Calculated properties

compound & space group & system & functional & remark & calculated band gap [eV] & experimental value \\
\hline
tetragonal ordered In0.4Ga0.4Al0.2N & I-4m2, no. 119 & - & PBEsol & - & 0.8 & - \\
cubic VMn & Pm-3m, no. 221 & +1.8% [001]/[110] shear strain & PBEsol & - & 0.0 & - \\
spinel LiV2O4 & - & under biaxial strain of -0.75% in the (001) plane & PBEsol & - & 0.0 & - \\
eta-AuSn4 & Ccce, no. 68 & - & TPSS & - & 0.0 & - \\
CdGe2Br6 & P-3m1 & - & LDA & - & 2.0 & - \\
hexagonal PdFe & P-6m2, no. 187 & fixed CoFe cell & revPBE & - & 0.0 & - \\
hexagonal CdGeSb4P2 & P-6m2, no. 187 & at 3 gigapascals & revPBE & - & 0.0 & - \\
orthorhombic ordered Sn0.2Si0.8C & Imm2, no. 44 & under biaxial strain of -1.5% in the (001) plane & PBE+D3(BJ) & - & 0.7 & - \\
tetragonal ordered In0.5Al0.5P & P-4m2, no. 115 & ε = +1% along [110], all other strain components zero & HSE06 & - & 2.3 & In0.5Al0.5P (alloy, F-43m): smallest direct gap = 2.69 eV (film, 5 K) \\
As2Sb2S3Te3 & Cm & - & PBE & - & 0.5 & - \\
Li2GaAlO4 & C2221 & +2% biaxial strain in the (001) plane & HSE06@PBE & - & 5.4 & - \\
hexagonal ordered Mo0.5W0.5S2 & P-6m2, no. 187 & - & GFN1-xTB (tight binding) & doubtful: it relaxed to a cell whose proportions differ from the given one's by over 8% & 0.9 & Mo0.5W0.5S2 (alloy, P63/mmc): band gap = 1.4 eV (photoluminescence at ambient conditions) \\
hexagonal TaWMo2Se8 & P-6m2, no. 187 & - & LDA & - & 0.0 & - \\
monoclinic HfGePbO6 & P2, no. 3 & - & LAK & - & 2.5 & - \\
trigonal MoSi3C4 & P3m1, no. 156 & - & optB88-vdW & - & 0.0 & - \\
rhombohedral Ba4ZrO6 & R-3c, no. 167 & - & PBEsol & - & 3.2 & - \\